{"compound": "zircon-type terbium vanadate", "method": "revPBE+D3", "bulk modulus [GPa]": 132, "lab value": "bulk modulus 122 GPa (zircon, powder, 300 K, high-pressure synchrotron XRD)"}
{"compound": "inverse spinel nickel ferrite", "space_group": "Imma", "method": "B3LYP", "bulk modulus [GPa]": 187, "lab value": "NiFe2O4 (Fd-3m): bulk modulus 198.2 GPa (single crystal, from measured single-crystal elastic constants)"}
{"compound": "CaPtO3", "space_group": "Cmcm", "method": "HSE", "bulk modulus [GPa]": 170}
{"compound": "cubic Laves phase ZrMo2", "method": "HSE", "bulk modulus [GPa]": 208, "lab value": "bulk modulus 200.4 GPa (C15 Laves, polycrystal, sample with 5% Mo, corrected for porosity, ultrasonic pulse-echo)"}
{"compound": "holmium phosphate", "space_group": "I4_1/amd", "method": "AM05, Reuss's bound, as under hydrostatic pressure", "bulk modulus [GPa]": 142, "lab value": "bulk modulus 152 GPa (zircon, single crystal, 300 K, high-pressure single-crystal XRD)"}
{"compound": "B1 sodium bromide", "method": "BLYP", "bulk modulus [GPa]": 18, "lab value": "bulk modulus 19.6 GPa (adiabatic)"}
{"compound": "otavite (cadmium carbonate)", "method": "B3LYP, Reuss's bound, as under hydrostatic pressure", "bulk modulus [GPa]": 90, "lab value": "bulk modulus 97 GPa"}
{"compound": "molybdenum", "method": "RPBE", "bulk modulus [GPa]": 251, "lab value": "bulk modulus 273 GPa (bcc)"}
{"compound": "calcium titanium silicate", "space_group": "C2/c", "method": "B3LYP", "bulk modulus [GPa]": 130, "lab value": "bulk modulus 131.4 GPa (titanite A2/a, isothermal, high-pressure A2/a phase, fit to data above 3.6 GPa, K' fixed at 4, high-pressure X-ray diffraction)"}
{"compound": "B1 hafnium carbide", "method": "B3LYP", "bulk modulus [GPa]": 235, "lab value": "bulk modulus 242 GPa (B1 NaCl, 298 K)"}
{"compound": "niobium", "method": "OFR2", "bulk modulus [GPa]": 180, "lab value": "bulk modulus 171 GPa (isothermal, diamond anvil cell XRD)"}
{"compound": "YBCO (Ba2YCu3O7)", "method": "PBE, Reuss's bound, as under hydrostatic pressure", "bulk modulus [GPa]": 104, "lab value": "bulk modulus 72.5 GPa (200 K, bulk YBCO with microcracks)"}
{"compound": "hcp titanium", "method": "r2SCAN+rVV10", "bulk modulus [GPa]": 120, "lab value": "bulk modulus 110 GPa (polycrystal, 99.0% Ti, annealed bar)"}
{"compound": "YAB (YAB)", "space_group": "R32", "method": "r2SCAN+D4", "bulk modulus [GPa]": 208}
{"compound": "manganese tungstate", "space_group": "P2/c", "method": "revPBE+D3, under hydrostatic pressure", "remark": "D3 may have made this false", "bulk modulus [GPa]": 123, "lab value": "bulk modulus 131 GPa (single crystal, high-pressure single-crystal diffraction of Macavei and Schulz)"}
{"compound": "gallium nitride", "method": "revTPSS", "bulk modulus [GPa]": 183, "lab value": "bulk modulus 188 GPa (hexagonal)"}
{"compound": "hcp thulium", "method": "GGA-PBEsol", "bulk modulus [GPa]": 48, "lab value": "bulk modulus 44.5 GPa (hcp, 300 K)"}
{"compound": "chalcopyrite cadmium tin arsenide", "method": "SCAN", "bulk modulus [GPa]": 55}
{"compound": "phenacite (beryllium silicate)", "method": "optB86b-vdW", "bulk modulus [GPa]": 180, "lab value": "bulk modulus 212.8 GPa (isotropic average of measured elastic constants)"}
{"compound": "wurtzite CdSe", "space_group": "P63mc", "method": "PET-MAD, Reuss's bound at 300 K, on a structure that the potential relaxed and DFT didn't", "bulk modulus [GPa]": 46, "lab value": "bulk modulus 53.2 GPa (ultrasonics)"}
{"compound": "yttrium hexaboride", "space_group": "Pm-3m", "system": "structure relaxed at the r²SCAN level", "method": "RPA", "bulk modulus [GPa]": 180, "lab value": "bulk modulus 165.9 GPa (cubic CaB6-type, 300 K, synchrotron X-ray diffraction in diamond anvil cell)"}
{"compound": "pseudobrookite magnesium dititanate", "method": "revTPSS", "bulk modulus [GPa]": 168, "lab value": "bulk modulus 165 GPa (karrooite, pseudobrookite type, ordered cations, isothermal, K' fixed at 4, high-pressure X-ray diffraction)"}
{"compound": "GdFeO3-type YTiO3", "method": "PBEsol, Reuss's bound at 300 K, on the crystal relaxed again in that", "bulk modulus [GPa]": 188, "lab value": "bulk modulus 163 GPa (orthorhombic perovskite (GdFeO3 type), 295 K, synchrotron powder XRD in diamond-anvil cell)"}
{"compound": "TiFe", "space_group": "Pm-3m", "method": "GGA-PBEsol", "bulk modulus [GPa]": 211}
{"compound": "wurtzite copper hydride", "method": "revTPSS", "bulk modulus [GPa]": 124, "lab value": "bulk modulus 72.5 GPa (298 K, DAC XRD compression)"}
{"compound": "lithium metal", "space_group": "Im-3m", "method": "vdW-DF-cx", "bulk modulus [GPa]": 13, "lab value": "bulk modulus 11.5 GPa (compressibility)"}
{"compound": "Be4B", "space_group": "P4/nmm", "system": "on the r2SCAN structure", "method": "RPA", "bulk modulus [GPa]": 139, "lab value": "bulk modulus 132 GPa (ceramic, contains BeO and BeB2 impurities, some porosity)"}
{"compound": "rocksalt yttrium antimonide", "method": "HSEsol", "bulk modulus [GPa]": 68, "lab value": "bulk modulus 66 GPa (NaCl type)"}
{"compound": "indium antimonide", "method": "B3LYP", "bulk modulus [GPa]": 37, "lab value": "bulk modulus 46.6 GPa (293 K)"}
{"compound": "zirconium dodecaboride", "space_group": "Fm-3m", "method": "PBE0", "bulk modulus [GPa]": 247, "lab value": "bulk modulus 234 GPa (from elastic constants measured at low temperature)"}
{"compound": "scheelite-type barium tungstate", "method": "rev-vdW-DF2", "bulk modulus [GPa]": 62, "lab value": "bulk modulus 52 GPa (scheelite, 300 K, powder x-ray diffraction under pressure)"}
{"compound": "szomolnokite (FeSO4·H2O)", "space_group": "C2/c", "method": "PBE+D3", "remark": "D3 may have made this false", "bulk modulus [GPa]": 51, "lab value": "bulk modulus 45.2 GPa (high-pressure XRD)"}